Simulation summary

| Formula | Space group | System | Theory | Atomic volume [Å^3/atom] | lab value |
|---|---|---|---|---|---|
| WFe2Ni | P4/mmm | +0.8% biaxial strain in the (001) plane | r²SCAN | 11.9 | - |
| orthorhombic Al3NiY | Pnma | - | GGA-PBEsol | 17.1 | - |
| monoclinic GaAl3BP5 | Cm | -2% uniaxial strain along [001] | GFN1-xTB (tight binding) | 19.5 | - |
| rhombohedral Al2Cu4Ni | R-3m | +0.8% uniaxial strain along [11-20] | r²SCAN | 12.2 | - |
| Ag3VO4 | P-43m | - | MACE-MPA-0 (machine-learned potential) | 16.2 | Ag3VO4 (C2/c): volume = 14.55 Å³/atom (153 K, diffraction) |
| orthorhombic Cu3AgPd2 | Fddd | - | r2SCAN+D3(BJ) | 13.4 | - |
| NaZnSb | P4/nmm | - | GGA-PBEsol | 23.8 | volume = 24.61 Å³/atom (diffraction) |
| orthorhombic HgCdS2 | Pna21 | -1.5% biaxial strain in the (001) plane | HSE | 25.3 | - |
| tetragonal Ni4PtFeMn4 | P4mm | - | r²SCAN | 12.7 | - |
| Mg5ZnS4Te2 | P3m1 | - | MACE-MPA-0+D3(BJ) (machine-learned potential) | 25.2 | - |
| R-phase TiNi | P-3 | - | HSE | 13.4 | volume = 13.66 Å³/atom (diffraction) |
| tetragonal Cu2Zr2GeSiSb2 | P-4m2 | - | WC | 18.3 | - |
| monoclinic Ga2Ru8TaZr5 | P2/m | +0.8% biaxial strain in the (100) plane | r²SCAN | 16.3 | - |
| cubic Laves phase Ni2Pu | - | - | r²SCAN | 14.9 | volume = 15.29 Å³/atom (diffraction) |
| orthorhombic CuLaCaSSe2 | Cmcm | - | GGA-PBEsol | 23.0 | - |
| C12H12Cl4AgN2 | P-1 | - | r2SCAN+D3(BJ) | 11.5 | - |
| rhombohedral ScMg2SbO6 | R3 | - | GGA-PBEsol | 11.0 | - |
| InF3 | R-3c | - | GGA-PBEsol | 15.2 | volume = 15.19 Å³/atom (diffraction) |
| skippenite (Bi2Se2Te) | - | +1.5% biaxial strain in the (11-20) plane | HSE06+D3 | 31.6 | unstrained Bi2Se2Te (R-3m): volume = 29.43 Å³/atom (diffraction) |
| tetragonal ZnCa4O5 | I4 | +1% biaxial strain in the (001) plane | MACE-MPA-0 (machine-learned potential) | 13.6 | - |
| WCl3 | Pm-3m | - | SevenNet-0 (machine-learned potential) | 29.7 | - |
| triclinic C20H20F6O4PS12 | P-1 | at 3 GPa | rVV10 | 10.3 | C20H20F6O4PS12 (P-1) at ambient pressure: volume = 12.20 Å³/atom (293 K, diffraction) |
| trigonal Cd3SnSTe3 | P3m1 | +1.6% biaxial strain in the (11-20) plane | SevenNet-0 (machine-learned potential) | 35.7 | - |
| monoclinic Na2Ge2Se5 | P21/c | - | MACE-MPA-0 (machine-learned potential) | 29.8 | Na2Ge2Se5 (Pna21): volume = 26.54 Å³/atom (293 K, diffraction) |